ferroelectric LiNbO3 [R3c], point defect Cu(Li), 1 in 8 by HSE06 → calculated widest gap in the density of states around E_F 2.817 eV, calculated HOMO-LUMO gap 2.817 eV; vs lab value: undoped LiNbO3 (R3c): optical gap = 3.81 eV (optical absorption)
wolframite InTaO4, point defect La(Ta), 1 in 4 by HSE06 (remark: doubtful: this method may have relaxed the cell to another structure than the given one) → calculated widest gap in the density of states around E_F 2.680 eV, calculated HOMO-LUMO gap 1.978 eV, largest on-site spin moment 0.538 μ_B
strontium lead titanium oxide SrPb2Ti3O9 [Pm], neutral point defect v(O) (site 6 of 9), 30-atom cell by PBEsol → calculated widest gap in the density of states around E_F 1.595 eV, calculated HOMO-LUMO gap 0.154 eV
Ga7PAs2Sb4 [Imm2], neutral point defect P(As) (site 1 of 2), 28-atom cell by HSE06 → calculated widest gap in the density of states around E_F 0.799 eV, calculated HOMO-LUMO gap 0.799 eV
NaInP [C2/m] by PBEsol → calculated widest gap in the density of states around E_F 0.472 eV, calculated HOMO-LUMO gap 0.472 eV
yttrium gallium aluminum nitride YGaAl6N8 [P-42m], neutral point defect Cu(i), 32-atom cell by AM05 → calculated widest gap in the density of states around E_F 2.410 eV, calculated HOMO-LUMO gap 0.000 eV
CsBiNb2O7 [Pmc21], neutral O interstitial, 44-atom cell by HSE06 → calculated widest gap in the density of states around E_F 3.781 eV, calculated HOMO-LUMO gap 3.781 eV
calcium tin oxide Ca2SnO4 [Pbam], point defect Mn(Sn), 1 in 8 by r2SCAN+rVV10 → calculated widest gap in the density of states around E_F 2.618 eV, calculated HOMO-LUMO gap 2.618 eV; vs lab value: undoped Ca2SnO4 (Pbam): band gap = 5.05 eV